Calculated properties

AgCu<sub>6</sub>Ge (silver copper germanide) (space group P-6m2, hexagonal); DFT-PBEsol; E<sub>form</sub>: 0.01 eV atom⁻¹
intermetallic FeNi<sub>3</sub>Ag (space group Cmcm, orthorhombic); hybrid DFT (HSE06) (remark: doubtful: it includes the strain energy of another functional's geometry); E<sub>form</sub>: 0.10 eV atom⁻¹
intermetallic TiNbPt<sub>3</sub>Al<sub>3</sub> (space group Pmm2, orthorhombic); DFT (LDA) (remark: doubtful: it includes the strain energy of another functional's geometry); E<sub>form</sub>: -0.68 eV atom⁻¹
Ta<sub>2</sub>VSiC<sub>4</sub> (space group R3m, rhombohedral), constrained to the ZrTa<sub>2</sub>SiC<sub>4</sub> lattice; DFT (r2SCAN); mean distance to the closest neighbouring atom: 2.158 angstrom; mean V-site bond distance (CN = 6): 2.240 angstrom
BaPd<sub>2</sub>S<sub>4</sub> (barium palladium sulfide) (space group P2<sub>1</sub>/m, monoclinic), (001) plane strained biaxially by -1.6%; GW (G0W0@PBE); computed minimum direct band gap: 1.572 eV
intermetallic IrCoAl<sub>2</sub> (space group P4/mmm, tetragonal), +3% biaxial strain in (001), no Poisson relaxation; PBEsol+DMFT; largest screened d-shell local moment in the paramagnetic phase: 0.267 μ_B; largest unscreened (instantaneous) d-shell local moment: 1.374 μ_B; mass enhancement factor: 1.553
α-PbO2-type stannic oxide (space group Pbcn, orthorhombic), (100) plane strained biaxially by -3%; DFT (r2SCAN); strong-absorption onset (α = 10 μm⁻¹): 4.315 eV; reflectance at 589 nm: 11.93 %; index of refraction n for 589 nm light: 2.055; extinction coefficient k at 589 nm: 0.000; index of refraction n for 193 nm light: 2.235; extinction coefficient k at 193 nm: 0.504; vs experiment: unstrained SnO2 (rutile, P42/mnm): refractive index 2.006
intermetallic Co<sub>5</sub>Fe<sub>3</sub> (space group Cmmm, orthorhombic); MACE-MPA-0 (machine-learned potential); atomic volume: 11.5 Å3/atom
WTa2Mo2C5 (space group R3m); PET-OMAD-S (machine-learned potential) (remark: without LO-TO splitting); ω<sub>max</sub>(Γ): 701 cm⁻¹
disodium tellurate (space group I4/mmm, tetragonal); SevenNet-0 (machine-learned potential); atomic volume: 13.5 Å3/atom; vs experiment: Na2TeO4 (Pbcn): volume 13.22 Å³/atom (diffraction)
Hg8Te3Se5 (space group Cm); B3LYP; computed minimum direct band gap: 0.716 eV
In<sub>2</sub>B<sub>2</sub>Al<sub>3</sub>As<sub>7</sub> (space group R3m, rhombohedral), (0001) plane strained biaxially by -3%; PET-OMat-S (machine-learned potential); E<sub>strain</sub>: 16.04 meV/atom; average in-plane normal stress (+ tensile, − compressive): -3.935 GPa